Calculated properties

* TaNi in P2_1/m, monoclinic: PBEsol volumetric mass density 14.33 g/cm^3, average nearest-neighbor distance 2.557 Å, a-axis length 2.720 Å, unit-cell parameter b 4.357 Å, unit-cell parameter c 4.705 Å, conventional unit-cell parameter β 95.11 deg
* Ta3VW2C3 in P3m1, trigonal: r2SCAN cell volume per atom 12.9 Å³/atom
* TiNb3C3 in R3m, rhombohedral: r2SCAN+SOC heat of formation -0.71 eV/atom
* ZrPdAg in I4mm, tetragonal: r2SCAN ρ_0λ within the basal plane 15.15 10⁻¹⁶ Ω m², ρ_0λ along c 17.14 10⁻¹⁶ Ω m²
* CaHgNi4 in F-43m, cubic: PET-OMat-S (machine-learned potential) heat of formation -0.11 eV/atom
* cubic BaSnO3 in Pm-3m: r2SCAN cell volume per atom 14.1 Å³/atom; vs measured: volume 13.87 Å³/atom (diffraction)
* Zr2AuAs4 in P-4m2: PBEsol elastic stiffness constant C33 162.5 GPa, elastic stiffness constant C44 52.37 GPa, Voigt-Reuss-Hill Poisson ratio ν_VRH 0.308, v_L (polycrystal) 4.758 km/s, S-wave velocity of the polycrystalline material 2.507 km/s, Θ_D (elastic) 312.5 K
* Ta2O5 in Cmmm: HLE17 calculated smallest direct gap 2.828 eV; vs measured: Ta2O5 (Amm2): band gap 4.0 eV (powder, diffuse reflectance)
* Hf2TiO6 in P-3m1, trigonal: rVV10 heat of formation -3.22 eV/atom
* ordered In0.5Ga0.5N in R3m, rhombohedral, ε_biax = +2% in the (0001) plane: optB86b-vdW calculated smallest direct gap 0.165 eV; vs measured: In0.5Ga0.5N (alloy, wurtzite, P63mc): band gap 1.75 eV (film, 295 K, optical absorption)
* CaMnCoP2 in I-4m2, tetragonal: PBEsol bulk elastic modulus 106 GPa
* chalcopyrite AgGaTe2, ε_biax = -1.5% in the (110) plane: r2SCAN wavenumber of the lowest-lying optical phonon at the Brillouin zone centre (negative if imaginary) 27.54 1/cm
* CaIn2Se4 in I422, tetragonal: PBEsol hole effective mass (harmonic mean over directions) 0.556 mₑ, modulus of rigidity (Hill average) 15.70 GPa, E_VRH 40.89 GPa, elastic stiffness constant C11 43.53 GPa, elastic stiffness constant C12 31.22 GPa
* OsSi2 in Fm-3m, cubic: AM05 near-Fermi-level density of states (DOS, window half-width ≈ 0.2 eV) 0.644 states/eV per atom, mean Fermi speed 6.476 10⁵ m/s
* MgSnTe2 in R-3m, rhombohedral: MACE-MPA-0 (machine-learned potential) elastic stiffness constant C44 30.36 GPa, Voigt-Reuss-Hill Poisson ratio ν_VRH 0.263, v_L (polycrystal) 3.592 km/s, S-wave velocity of the polycrystalline material 2.036 km/s, Θ_D (elastic) 217.1 K
* ZrRhCo4 in F-43m, cubic: OFR2 near-Fermi-level density of states (DOS, window half-width ≈ 0.2 eV) 1.154 states/eV per atom, spin polarization near the Fermi level -66.46 %, largest local spin magnetic moment μ_spin 1.608 Bohr magnetons